Q: What does AK13 give for Ge on the In site (GeIn) (site 3 of 4) in In4TeS3 (space group #6) (25% Ge)?
A: The calculated widest gap near the Fermi level is 0.356 eV and the calculated gap between filled and empty levels is 0.000 eV.

Task: estimate the HISS result for As on the O site (AsO) (site 1 of 6) in Bi2S3O12 (space group #15) (1 in 24) (remark: doubtful).
Answer: calculated widest gap near the Fermi level 2.873 eV

Task: estimate the HSE06 result for Re on the Ta site (ReTa) in TaNbO5 (space group #9) (1 in 4).
Answer: calculated widest gap near the Fermi level 1.564 eV, calculated gap between filled and empty levels 1.564 eV and net spin moment of the cell 2 μB

Q: What does HSE06 give for Hf on the Zn site (HfZn) in ZnTe (1 in 16)?
A: The calculated widest gap near the Fermi level is 1.611 eV, the calculated gap between filled and empty levels is 0.492 eV, the net spin moment of the cell is 2 μB and the largest spin moment on one atom is 1.091 μB.
In experiments on undoped ZnTe (F-43m), the band gap is 2.39 eV (2 K).

Q: What does r2SCAN give for a neutral vanadium vacancy (Vac_V) in a sheet of VSe2H (48-atom cell)?
A: The calculated widest gap near the Fermi level is 0.453 eV and the calculated gap between filled and empty levels is 0.000 eV.

Q: What does PBEsol give for Ca substituting for Ba in scheelite-type BaWO4 (space group I41/a) (1 in 4)?
A: The calculated widest gap near the Fermi level is 4.480 eV and the calculated gap between filled and empty levels is 4.480 eV.

Task: estimate the HSE06 result for a neutral Co vacancy in Nb2Co2GaBi (space group I-42d) (24-atom cell).
Answer: calculated widest gap near the Fermi level 0.605 eV and calculated gap between filled and empty levels 0.000 eV

Q: What does HSE06 give for Ti on the Sc site (TiSc) in RbScO2 (space group #122) (1 in 8)?
A: The calculated widest gap near the Fermi level is 3.484 eV, the calculated gap between filled and empty levels is 1.518 eV, the net spin moment of the cell is 1 μB and the largest spin moment on one atom is 0.594 μB.

Q: What does DD-RSH-CAM give for S on the O site (SO) (site 3 of 5) in Lu2TiSiO7 (space group #8) (1 in 21)?
A: The calculated widest gap near the Fermi level is 6.112 eV and the calculated gap between filled and empty levels is 6.112 eV.

Q: What does HSE06 give for Pt on the Si site (PtSi) in cubic perovskite SrSiO3 (1 in 8)?
A: The calculated widest gap near the Fermi level is 3.387 eV and the calculated gap between filled and empty levels is 3.387 eV.

Task: estimate the GW (G₀W₀@r2SCAN) result for Sb on the Te site (SbTe) in KAuTe2 (space group #127) (1 in 16).
Answer: calculated widest gap near the Fermi level 0.931 eV and calculated gap between filled and empty levels 0.931 eV

Task: estimate the HSE12s result for In2Ga4N5As (space group #143).
Answer: calculated widest gap near the Fermi level 1.804 eV and calculated gap between filled and empty levels 1.804 eV

Q: What does evGW0@PBEsol give for Sb on the Bi site (SbBi) in CaBi2O4 (space group #12) (1 in 8)?
A: The calculated widest gap near the Fermi level is 2.888 eV and the calculated gap between filled and empty levels is 2.888 eV.

Task: estimate the DD-PBE0 result for Br on the Se site (BrSe) (site 3 of 5) in Hf2Sn2S3Se5 (space group #156) (1 in 15) (remark: doubtful).
Answer: calculated widest gap near the Fermi level 0.604 eV, net spin moment of the cell 0.500 μB and largest spin moment on one atom 0.106 μB

Q: What does PBEsol+U give for K2PbCr2O8 (space group #166)?
A: The calculated widest gap near the Fermi level is 2.531 eV and the calculated gap between filled and empty levels is 2.531 eV.

Q: What does HSE06 give for Zn substituting for Ag in Ag2SeO4 (space group Fddd) (1 in 8)?
A: The calculated widest gap near the Fermi level is 1.590 eV and the calculated gap between filled and empty levels is 0.000 eV.

Task: estimate the optB88-vdW result for Li on the Ge site (LiGe) in thortveitite-type Sc2Ge2O7 (space group #12) (25% Li).
Answer: calculated widest gap near the Fermi level 3.624 eV and calculated gap between filled and empty levels 0.143 eV

Task: estimate the RS-DDH result for F on the O site (FO) (site 2 of 3) in AgInSe2O8 (space group #12) (1 in 32) (remark: doubtful).
Answer: calculated widest gap near the Fermi level 2.866 eV

Task: estimate the M08-HX result for In3Se2S (space group P3m1).
Answer: calculated widest gap near the Fermi level 3.294 eV and calculated gap between filled and empty levels 3.294 eV

Q: What does B3PW91 give for Tl on the In site (TlIn) in Sr3In2P4 (space group #58) (12.5% Tl)?
A: The calculated widest gap near the Fermi level is 1.573 eV and the calculated gap between filled and empty levels is 1.573 eV.

Task: estimate the r2SCAN result for C substituting for S (site 3 of 3) in Cu2HgSiS4 (space group Pmn21) (12.5% C) (remark: doubtful).
Answer: calculated widest gap near the Fermi level 0.565 eV

Q: What does BEEF-vdW give for Bi substituting for Te (site 5 of 5) in Be3Zn3SeTe5 (space group P3m1) (1 in 15)?
A: The calculated widest gap near the Fermi level is 0.433 eV and the calculated gap between filled and empty levels is 0.000 eV.

Task: estimate the BLYP result for a neutral Ge vacancy (VGe) (next to 4 S, 1 Se and 1 Te) in Ge5S2Se2Te (space group #8) (30-atom cell).
Answer: calculated widest gap near the Fermi level 0.593 eV and calculated gap between filled and empty levels 0.000 eV

Task: estimate the HSE06+D3(BJ) result for Cd substituting for Ga (site 2 of 2) in GaSH (space group P1) (1 in 8).
Answer: calculated widest gap near the Fermi level 1.613 eV, calculated gap between filled and empty levels 0.596 eV, net spin moment of the cell 1 μB and largest spin moment on one atom 0.115 μB

Q: What does HSE06 give for Mn substituting for W in hexagonal WO3 (space group P6/mmm) (11.1% Mn) (remark: doubtful: the cell isn't fully relaxed)?
A: The calculated widest gap near the Fermi level is 0.900 eV, the calculated gap between filled and empty levels is 0.760 eV, the net spin moment of the cell is 5 μB and the largest spin moment on one atom is 2.555 μB.
In the lab, WO3 (hexagonal, P6/mmm) shows a band gap of 2.74 eV (nanostructure, UV-vis diffuse reflectance).

Task: estimate the HISS result for Ga5Al2N7 (space group #44).
Answer: calculated widest gap near the Fermi level 4.492 eV and calculated gap between filled and empty levels 4.492 eV

Q: What does AM05 give for the neutral Sn self-interstitial (Sn_i) in ZnSnSi2O7 (space group #15) (44-atom cell)?
A: The calculated widest gap near the Fermi level is 1.530 eV and the calculated gap between filled and empty levels is 1.530 eV.

Task: estimate the LDA+U result for natisite-type Na2TiGeO5.
Answer: calculated widest gap near the Fermi level 3.660 eV and calculated gap between filled and empty levels 3.660 eV

Task: estimate the B1WC result for the neutral Hg self-interstitial (Hg_i) in AcHgO6I (space group #149) (27-atom cell).
Answer: calculated widest gap near the Fermi level 1.864 eV and calculated gap between filled and empty levels 1.864 eV

Q: What does vdW-DF-cx give for Pb4Se3Te (space group #139)?
A: The calculated widest gap near the Fermi level is 0.298 eV and the calculated gap between filled and empty levels is 0.298 eV.

Q: What does HSE06 give for a neutral Se-on-Bi antisite (site 1 of 2) in Pb7Bi4Se13 (space group P-1) (48-atom cell)?
A: The calculated widest gap near the Fermi level is 0.318 eV and the calculated gap between filled and empty levels is 0.000 eV.
Experimentally, undoped Pb7Bi4Se13 (monoclinic, C2/m) has a band gap of 0.29 eV.

Q: What does HSE06 give for Ba2SiS4 (space group P21/m)?
A: The calculated widest gap near the Fermi level is 4.173 eV and the calculated gap between filled and empty levels is 4.173 eV.